Simulation summary

| crystal | space group | case | theory | remark | result | measured |
|---|---|---|---|---|---|---|
| NbCu5 | Cmmm | - | hybrid DFT (HSE06) | - | formation enthalpy 0.15 eV atom⁻¹ | - |
| cubic Ga1 Mn1 Rh2 | Fm-3m | -0.75% uniaxial strain along [001] | hybrid DFT (HSE06) | - | lowest optical-branch frequency at the BZ center (negative for an imaginary mode) 191.3 1/cm | - |
| orthorhombic Ag4 Al1 | Immm | - | hybrid DFT (HSE06) | - | average volume per atom 17.2 A^3/atom | - |
| β-cristobalite SiO2 | I-42d | - | MACE-MPA-0 (machine-learned potential) | - | average volume per atom 15.8 A^3/atom | SiO2 (P3221): volume 13.03 Å³/atom (diffraction) |
| Heusler TaCo2Al | - | - | optB88-vdW | - | net spin moment 0.43 μ_B/atom | saturation moment per atom 0.375 μB (L2_1) |
| trigonal Al1 As2 Ba1 O8 | P-3m1 | - | r2SCAN+D4 | - | calculated energy band gap 0.00 eV | - |
| MgSnS2 | P63mc | - | r2SCAN0 | - | calculated energy band gap 2.46 eV | - |
| hexagonal Ag1 Ca1 P1 | P63/mmc | - | HSEsol | - | calculated direct gap E_g,dir 0.839 eV | - |
| monoclinic At3 In1 | C2/m | - | HSE06+D3(BJ) | - | average volume per atom 39.7 A^3/atom | - |
| chalcopyrite AgGaS2 | I-42d | - | PET-MAD-S 1.6 (machine-learned potential) | - | lowest optical-branch frequency at the BZ center (negative for an imaginary mode) 40.26 1/cm | - |
| monoclinic Ga2 Mg1 Se2 Te2 | C2 | +2% biaxial strain in the (100) plane, other dimensions held | DFT (r2SCAN) | without LO-TO splitting | highest-frequency Γ mode without LO–TO splitting 252 1/cm | - |
| orthorhombic O5 Ta2 | Cmmm | started as P2/m | DFT (r2SCAN) | - | formation enthalpy -3.07 eV atom⁻¹ | O5 Ta2 (phase not stated): formation enthalpy -2090 kJ/mol (298 K) |
| rhombohedral In1 O2 V1 | R-3m | - | DFT-PBEsol | - | net spin moment 0.41 μ_B/atom | - |
| rhombohedral Au1 Mg4 Pd2 Rh1 | R-3m | -2% uniaxial strain along [0001] | DFT-PBEsol | - | calculated energy band gap 0.00 eV | - |
| V2GaC | P63/mmc | +1.5% biaxial strain in the (0001) plane | DFT-PBEsol | - | calculated energy band gap 0.00 eV | - |
| trigonal Al1 Ga2 P2 Sb1 | P3m1 | at 1.5 GPa | DFT (r2SCAN) | without LO-TO splitting | highest-frequency Γ mode without LO–TO splitting 435 1/cm | - |
| rhombohedral B1 Be2 F2 K1 O3 | R32 | - | DFT-PBEsol | - | average volume per atom 11.8 A^3/atom | volume 11.78 Å³/atom (diffraction) |
| triclinic La1 Ni1 O4 | P-1 | +1% uniaxial strain along [001] | hybrid DFT (HSE06) | - | maximum spin magnetic moment on a single atom 0.894 Bohr magnetons; E_strain 0.480 meV per atom; tension-positive uniaxial stress 1.278 GPa | - |
| orthorhombic Au1 Eu1 Mg2 | Cmcm | - | PET-OMat-S (machine-learned potential) | - | average volume per atom 25.0 A^3/atom | - |
| Au2Ga2Te3Se | C2 | - | PET-OMat-S (machine-learned potential) | - | highest Γ-point phonon frequency of the simulation cell 197.5 1/cm | - |
| triclinic Se3 Si1 Tl2 | P-1 | -2.4% biaxial strain in the (001) plane, other dimensions held | SevenNet-0 (machine-learned potential) | without LO-TO splitting | highest-frequency Γ mode without LO–TO splitting 397 1/cm | - |
| trigonal Na6 O1 Po2 | P-3m1 | - | hybrid DFT (HSE06) | - | calculated direct gap E_g,dir 1.644 eV | - |
| BaSr2Zn | I4/mmm | - | hybrid DFT (HSE06) | - | average volume per atom 45.4 A^3/atom | - |
| SiGe | P63mc | +1% biaxial strain in the (10-10) plane, other dimensions held | Tersoff (force field) | - | lowest optical-branch frequency at the BZ center (negative for an imaginary mode) 86.70 1/cm | - |